Calculated properties

In experiments on CaCl2 (hydrophilite, Pnnm), the refractive index is 1.605 (at 589 nm). Within PBE+D3(BJ), CaCl2 [R-3m] is found to have a minimum optical phonon frequency ω_min at the Γ point (imaginary modes negative) of 164.1 cm-1, a mean clamped-ion dielectric constant of 2.816, an orientationally averaged refractive index in the long-wavelength limit of 1.678 and a double refraction (ne − no) of -0.073.
An atomically thin sheet of NbMoSe2Te2 (-3% biaxial strain in its plane) was studied in WC, where its density of states within about 0.2 eV of the Fermi energy equals 0.384 states/eV per atom.
As measured, unstrained Ru (P63/mmc) has a volume of 13.57 Å³/atom (diffraction). Ru (-1.2% biaxial strain in the (11-20) plane) was studied in DFT-LDA, where its volume equals 13 Å3/atom.
PbTi2SnO6 [P4/mmm, #123] was studied in PET-OMat-S (machine-learned potential), where its volume equals 12 Å3/atom.